## Zn2Si in Fm-3m, cubic
r²SCAN+D4 results
ΔHf: 0.1 eV per atom

## W3Ir5 in Amm2, orthorhombic
MACE-MPA-0 (machine-learned potential) results
lowest zone-centre optic mode frequency (negative when imaginary): 96.43 cm⁻¹

## Sc4InAl3N8 in R3m, rhombohedral
DFT-PBEsol results
bulk modulus K: 222 GPa

## Al3AsSb2 in I-4m2, -3.6% biaxial strain in the (001) plane
DFT-HSE06 results
calculated band gap: 1.4 eV

## infinite-layer SrCuO2 in P4/mmm
DFT-PBEsol results
phonon-limited basal-plane resistivity at 300 K: 6.612 uOhm cm
c-axis ρe-ph at 300 K: 719.3 uOhm cm
λe-ph: 0.140
average distance an electron travels between collisions at 300 K: 22.04 nm

## MoWGe4 in Cmmm, orthorhombic
RPA@r²SCAN results
ΔE_mix vs. I4/mmm WGe2 and I4/mmm MoGe2: 2.173 meV per atom

## Li2PtGa in F-43m, cubic
rSCAN results
atomic volume: 14 Å³ per atom
lab value: volume 13.97 Å³/atom (diffraction)

## La2Ba2S3OCl2 in Pm
DFT-PBEsol results
ΔHf: -2.3 eV per atom

## Ru3Al in Fm-3m, cubic
DFT-HSE06 results
DOS within ~0.2 eV of EF: 0.543 states/eV per atom
spin polarization P close to the Fermi level: 82.48 %
max. atomic spin moment ms: 1.989 μ_B

## GeTe in Pmn21, orthorhombic
DFT (LDA) results
remark: doubtful
lowest zone-centre optic mode frequency (negative when imaginary): -57.62 cm⁻¹

## Ta2NbN3 in P-62c
PET-OMat-S (machine-learned potential) results
polycrystalline transverse sound velocity: 3.850 km/s
Debye temperature ΘD from the average sound velocity: 562.0 K

## Nb2Ag in C2/m
N12 results
DOS within ~0.4 eV of EF: 0.708 states/eV per atom

## Au2SiS3 in Cmc21, orthorhombic
PBEsol+D3 results
directionally averaged hole effective mass (harmonic mean): 0.783 mₑ

## Ta2NbMo3 in P4/mmm
DFT-PBEsol results
lowest zone-centre optic mode frequency (negative when imaginary): 73.09 cm⁻¹
phonon-limited basal-plane resistivity at 300 K: 4.234 uOhm cm
c-axis ρe-ph at 300 K: 5.122 uOhm cm
λe-ph: 0.261
average distance an electron travels between collisions at 300 K: 16.04 nm

## CdZn3S2Se2 in R3m, rhombohedral
DD-r²SCANH results
calculated lowest direct band-gap energy E_dir: 2.269 eV

## W2Nb2Si7Ge in I4mm, tetragonal
DFT-r2SCAN results
remark: without LO-TO splitting
maximum zone-center phonon frequency (no LO-TO splitting): 403 cm⁻¹